Computed values

Calculations on SmAuBi2 [P4/nmm] with PET-OMat-S (machine-learned potential) yield an atomic volume of 27.2 A^3/atom.

Experimentally, SbSc (Fm-3m) has a volume of 25.05 Å³/atom (diffraction). Calculations on SbSc [P6_3/mmc] with DFT-PBEsol yield an atomic volume of 24.7 A^3/atom.

With DFT-HSE06, we obtain for Mo3Rh [Pm-3n] an atomic volume of 15.0 A^3/atom.

With PET-OMat-S (machine-learned potential), we obtain for CaLaIrCu [Amm2] an atomic volume of 23.8 A^3/atom.

In the lab, TeZn (F-43m) shows a volume of 28.22 Å³/atom (diffraction). With rVV10, we obtain for TeZn [R-3m] an atomic volume of 28.8 A^3/atom.

With MEAM (force field), we obtain for AlTi2 [P6_3/mmc] an atomic volume of 17.3 A^3/atom.

With DFT-PBEsol, we obtain for LuNaSSe [P2/m] an atomic volume of 22.6 A^3/atom.

With r2SCAN+D3(BJ), we obtain for Cs2SbOF5 [I4mm] an atomic volume of 21.2 A^3/atom.

With DFT-HSE06, we obtain for BaRh3Ge2 [P6/mmm] an atomic volume of 18.1 A^3/atom.

With vdW-DF2, we obtain for Ba3Ge2O2Sr3 [R-3m] an atomic volume of 30.7 A^3/atom.

Calculations on In8Se [I4/mmm] with DFT-r2SCAN yield an atomic volume of 26.5 A^3/atom.

With DFT-r2SCAN, we obtain for Mg4ScZn5 [P4/mmm] an atomic volume of 17.5 A^3/atom.

Calculations on Sb4SeTe5 [Imm2] with DFT-r2SCAN yield an atomic volume of 30.9 A^3/atom.

With r2SCAN+rVV10, we obtain for ZrPd2Cu [I4/mmm] an atomic volume of 15.3 A^3/atom.

With rVV10, we obtain for Hf2Se4TaTe2 [C2/m] an atomic volume of 26.9 A^3/atom.

Calculations on W3Mo2 [Fmmm] with DFT-PBEsol yield an atomic volume of 15.5 A^3/atom.

Calculations on CoMnNi14Pd6Pt2 [Fmm2] with DFT-PBEsol yield an atomic volume of 12.1 A^3/atom.

Calculations on NiCu4Al2 [R3m] with r2SCAN+rVV10 yield an atomic volume of 12.1 A^3/atom.

Calculations on Ir3PdPt2 [P-1] with DFT-r2SCAN yield an atomic volume of 14.6 A^3/atom.

With PET-MAD-S 1.6 (machine-learned potential), we obtain for MgLa2Al [P4/mmm] (remark: doubtful: it relaxed to a cell whose proportions differ from the given one's by over 8%) an atomic volume of 29.7 A^3/atom.

With PET-OMat-S (machine-learned potential), we obtain for Ga3Mg4SnSr4 [Pm] an atomic volume of 28.5 A^3/atom.

Experiment gives CdS (P63mc) a volume of 25.12 Å³/atom (diffraction). Calculations on wurtzite CdS [P6_3mc] with MACE-MPA-0 (machine-learned potential) yield an atomic volume of 26.3 A^3/atom.

In the lab, Cu2ZnGeSe4 (I-42m) shows a volume of 21.73 Å³/atom (diffraction). With AM05, we obtain for Cu2ZnGeSe4 [Fmm2] an atomic volume of 21.6 A^3/atom.

Calculations on CuHfPd2 [P4/mmm] with PET-OMat-S (machine-learned potential) yield an atomic volume of 16.0 A^3/atom.